Simulation summary

Crystal  Space group  Case  lab value  Functional  Result
rhombohedral CdO6Zn5  R3, rhombohedral  -  -  SevenNet-0 (machine-learned potential)  formation energy -1.39 eV/atom
vacancy-ordered double perovskite Cl6Cs2Pb  -  -  -  HSE06@PBE  calculated band gap 2.55 eV
AlOCl  Pmmn  -  -  SCAN  calculated band gap 6.53 eV
tetragonal CaCs2F4  I4/mmm, tetragonal  -  -  PBEsol  density 4.311 g/cm³; mean distance to the nearest neighbour 2.434 Å; lattice constant a 4.473 Å; lattice constant c 14.71 Å; mean distance from the Ca site to its 6 nearest neighbours 2.240 Å
orthorhombic NiPt  Pmmn, orthorhombic  -  -  PBEsol  volume 12.9 Å³/atom
rhombohedral C5TiW3Zr  R3m, rhombohedral  -2.4% biaxial strain in the (0001) plane  -  PBEsol  strain normal to the (0001) plane 2.534 %
Mg3Zn5S8  Pm  -  -  PBEsol  hole mass (harmonic mean over directions) 0.511 m_e
Ta2NbCo9  P-3m1  -  -  PBEsol  density of states within about 0.4 eV of the Fermi level 1.083 states/eV per atom
rhombohedral GeN8Si5  R-3m, rhombohedral  +1.6% biaxial strain in the (0001) plane  -  PBE  strain normal to the (0001) plane -0.363 %
tetragonal Te5Tl2  I4/m, tetragonal  +0.8% biaxial strain in the (110) plane  -  PET-OMat-S+D3(BJ) (machine-learned potential)  energy relative to the unstrained cell 0.621 meV/atom; mean in-plane stress, positive in tension 0.364 GPa
rhombohedral Cs2Ga2O3S  R-3m, rhombohedral  -  -  LDA  lowest optical phonon at the zone centre (negative if imaginary) -167.1 cm⁻¹
half-Heusler CoMnSb  -  -  -  PBEsol  volume 15.7 Å³/atom
Ti2Ru4PtAl3  R3m  +3% uniaxial strain along [0001]  -  LDA  density of states within about 0.2 eV of the Fermi level 0.355 states/eV per atom; energy relative to the unstrained cell 10.51 meV/atom; uniaxial stress, positive in tension 8.107 GPa
AsIn  -  +3% biaxial strain in the (110) plane  -  AM05  energy relative to the unstrained cell 16.40 meV/atom; mean in-plane stress, positive in tension 2.926 GPa
rhombohedral Sc2Se2Te  R-3m, rhombohedral  -  -  rev-vdW-DF2  electron effective mass 0.68 m_e
GeSi2O6  C222  +1% uniaxial strain along [010]  -  HSEsol  calculated band gap 6.12 eV
monoclinic CrN4Nb2Ti  P2/m, monoclinic  on the lattice of Hf2TiCrN4  -  HSEsol  largest spin moment on one atom 2.422 μB
orthorhombic Ir2Mn5Mo  Amm2, orthorhombic  +1.6% biaxial strain in the (010) plane  -  MACE-MPA-0 (machine-learned potential)  energy relative to the unstrained cell 4.663 meV/atom; mean in-plane stress, positive in tension 3.467 GPa
ZrSnS2Se2  P3m1  -  -  HSE06@PBE  calculated band gap 0.87 eV
β-TaNO  P21/c  -  smallest direct gap = 2.67 eV (powder, optical)  r2SCAN  calculated smallest direct gap 2.541 eV
rorisite (CaClF)  P4/nmm, tetragonal  at 2.5 GPa  CaClF (PbFCl type, P4/nmm) at ambient pressure: a = 3.9 Å  PBEsol  lattice constant a 3.811 Å; lattice constant c 6.638 Å; density 3.255 g/cm³; mean distance to the nearest neighbour 2.511 Å; shortest distance from Ca to its first shell of neighbours 2.318 Å; longest distance from Ca to its first shell of neighbours 2.318 Å
cubic Ge4Si3Ta  P-43m, cubic  -  -  PET-OMat-S (machine-learned potential)  shear modulus (Hill average) 26.95 GPa; Young's modulus (Hill average) 71.44 GPa; elastic constant C11 95.79 GPa; elastic constant C12 54.47 GPa; elastic constant C44 32.19 GPa; Poisson's ratio (Hill average) 0.326
Ga2PSb  P-4m2  -  -  PBE+D4  volume 24.2 Å³/atom
Ge2In2O5  P-3m1  -  -  rev-vdW-DF2  hole mass (harmonic mean over directions) 1.190 m_e